Task: estimate the PBEsol result for CdZn4Se5 (R3m) (-1.5% biaxial strain in the (0001) plane, other dimensions held).
Answer: directional harmonic mean hole mass ⟨1/mh*⟩⁻¹ 0.293 m₀, strain energy Es 5.359 meV/atom and average of the two in-plane principal stresses (tension taken as positive) -2.285 GPa

Task: estimate the GFN1-xTB (tight binding) result for 2H-tungsten disulfide (P63/mmc) (+3% biaxial strain in the (0001) plane).
Answer: directional harmonic mean hole mass ⟨1/mh*⟩⁻¹ 0.566 m₀, strain energy Es 21.59 meV/atom and average of the two in-plane principal stresses (tension taken as positive) 6.448 GPa
Experiment gives WS2 (single-layer 2H, P63/mmc) a hole mass of 0.45 m_e (monolayer, doped, 85 K, ARPES).

Task: estimate the GLLB-SC result for a nanosheet of lead(II) oxide (PbO) (+1.2% uniaxial strain in its plane, at right angles to a shortest lattice vector).
Answer: directional harmonic mean hole mass ⟨1/mh*⟩⁻¹ 2.550 m₀

Q: What does PBE give for CuGaPCl (I212121) (-1% biaxial strain in the (001) plane)?
A: The directional harmonic mean hole mass ⟨1/mh*⟩⁻¹ is 0.675 m₀, the strain energy Es is 1.026 meV/atom and the average of the two in-plane principal stresses (tension taken as positive) is -0.633 GPa.

Q: What does PBE give for α-silver antimony sulfide (C2/c) (-1.5% uniaxial strain along [001]) (remark: doubtful)?
A: The directional harmonic mean hole mass ⟨1/mh*⟩⁻¹ is 0.968 m₀.

Q: What does mBJ give for InGa3N4 (P3m1) (-3% uniaxial strain along [0001], other dimensions held)?
A: The directional harmonic mean hole mass ⟨1/mh*⟩⁻¹ is 0.747 m₀.

Q: What does PBE give for Sn2ZrPbO6 (P4/mmm)?
A: The directional harmonic mean hole mass ⟨1/mh*⟩⁻¹ is 0.472 m₀.

Q: What does PBE give for InAl2P3 (P3m1) (-3.6% biaxial strain in the (0001) plane, other dimensions held)?
A: The directional harmonic mean hole mass ⟨1/mh*⟩⁻¹ is 0.327 m₀, the strain energy Es is 35.50 meV/atom and the average of the two in-plane principal stresses (tension taken as positive) is -7.428 GPa.

Task: estimate the PBE result for Ga3Al2P5 (I-4m2).
Answer: directional harmonic mean hole mass ⟨1/mh*⟩⁻¹ 0.261 m₀

Q: What does PBEsol+D3 give for SnSi6C7 (R3m) (-1.5% uniaxial strain along [0001])?
A: The directional harmonic mean hole mass ⟨1/mh*⟩⁻¹ is 0.603 m₀.

Q: What does PBE give for Mg3Zn4O7 (R3m) (R3m order with 29% unlike pairs)?
A: The directional harmonic mean hole mass ⟨1/mh*⟩⁻¹ is 0.835 m₀.

Q: What does PBEsol give for InGa5P3As3 (P3m1) (at 3 GPa)?
A: The directional harmonic mean hole mass ⟨1/mh*⟩⁻¹ is 0.128 m₀.

Task: estimate the PBEsol result for zeta-niobium pentoxide (-1% uniaxial strain along [010]).
Answer: directional harmonic mean hole mass ⟨1/mh*⟩⁻¹ 3.366 m₀

Task: estimate the PBEsol+D3 result for Zn4S3O (Cm) (+1.2% biaxial strain in the (010) plane).
Answer: directional harmonic mean hole mass ⟨1/mh*⟩⁻¹ 0.394 m₀, strain energy Es 2.315 meV/atom and average of the two in-plane principal stresses (tension taken as positive) 1.811 GPa

Q: What does PBE give for InAlO3 (Cm) (remark: doubtful)?
A: The directional harmonic mean hole mass ⟨1/mh*⟩⁻¹ is 2.788 m₀.

Task: estimate the PBE result for HfSnSi2O8 (Immm).
Answer: directional harmonic mean hole mass ⟨1/mh*⟩⁻¹ 1.607 m₀

Q: What does GLLB-SC give for beta-lithium gallate (-1.5% uniaxial strain along [010])?
A: The directional harmonic mean hole mass ⟨1/mh*⟩⁻¹ is 1.241 m₀.

Q: What does mBJ give for W2MoO9 (Cmmm) (+2.25% shear strain between [100] and [010]) (remark: doubtful)?
A: The directional harmonic mean hole mass ⟨1/mh*⟩⁻¹ is 2.017 m₀.

Q: What does PBEsol give for Ag2ZnC4N4S4 (C2/c) (remark: doubtful)?
A: The directional harmonic mean hole mass ⟨1/mh*⟩⁻¹ is 3.211 m₀.

Task: estimate the rev-vdW-DF2 result for MnNiP2S6 (C2) (remark: doubtful: the gap is so narrow that the bands may be inverted).
Answer: directional harmonic mean hole mass ⟨1/mh*⟩⁻¹ 0.731 m₀

Q: What does PBE give for Al7P2As5 (R3m)?
A: The directional harmonic mean hole mass ⟨1/mh*⟩⁻¹ is 0.273 m₀, the GH is 41.79 GPa, the E_VRH is 104.9 GPa, the C11 is 134.8 GPa and the C12 is 43.86 GPa.

Task: estimate the PBE result for CaSrTi2O6 (P4/mmm) (at 6 GPa) (remark: doubtful).
Answer: directional harmonic mean hole mass ⟨1/mh*⟩⁻¹ 1.147 m₀

Task: estimate the PBEsol result for GaAl2B2N5 (Cm) (+1% uniaxial strain along [001]) (remark: doubtful).
Answer: directional harmonic mean hole mass ⟨1/mh*⟩⁻¹ 0.812 m₀

Q: What does LAK give for HfGeSi2O8 (P2) (on the lattice of HfSnSi2O8)?
A: The directional harmonic mean hole mass ⟨1/mh*⟩⁻¹ is 2.559 m₀.

Q: What does r²SCAN+rVV10 give for Sn5Ge3O8 (Cm)?
A: The directional harmonic mean hole mass ⟨1/mh*⟩⁻¹ is 1.095 m₀.

Task: estimate the AM05 result for Li6CSe (R-3m) (remark: doubtful: the gap is so narrow that the bands may be inverted).
Answer: directional harmonic mean hole mass ⟨1/mh*⟩⁻¹ 0.386 m₀

Task: estimate the LDA result for In5GaP6 (P-4m2).
Answer: directional harmonic mean hole mass ⟨1/mh*⟩⁻¹ 0.090 m₀

Task: estimate the PBEsol result for HfZr3O8 (Amm2) (-1% biaxial strain in the (001) plane).
Answer: directional harmonic mean hole mass ⟨1/mh*⟩⁻¹ 1.219 m₀

Q: What does PBE give for cubic Cs3Sb (Fm-3m) (+2.4% uniaxial strain along [110], other dimensions held) (remark: doubtful)?
A: The directional harmonic mean hole mass ⟨1/mh*⟩⁻¹ is 0.705 m₀.

Q: What does LDA give for Cd3Zn3TeS2Se3 (P31m)?
A: The directional harmonic mean hole mass ⟨1/mh*⟩⁻¹ is 0.261 m₀.

Task: estimate the LAK result for ScSi2NbO8 (I-4m2) (-3.6% biaxial strain in the (110) plane).
Answer: directional harmonic mean hole mass ⟨1/mh*⟩⁻¹ 2.541 m₀, strain energy Es 32.93 meV/atom and average of the two in-plane principal stresses (tension taken as positive) -13.91 GPa

Task: estimate the revTPSS result for MgCdGe2P4 (I-4) (-1.2% biaxial strain in the (001) plane) (remark: doubtful: the result may have an error that comes from the set-up or the analysis).
Answer: directional harmonic mean hole mass ⟨1/mh*⟩⁻¹ 0.314 m₀